DFT results

crystal & symmetry & system & method & volume [Å³/atom] & expt. \\
\hline
OCl2 & I4_1/amd & under 2 GPa & HSE06+D3 & 20.6 & - \\
TiMo3SSe7 & Cm & - & r2SCAN+D3(BJ) & 20.4 & - \\
copper(II) oxide (CuO) & P3m1 & - & r2SCAN meta-GGA & 11.2 & CuO (C2/c): volume 10.11 Å³/atom (diffraction) \\
LiZn4As3 & R-3m & - & PET-OMAD-S (machine-learned potential) & 18.5 & - \\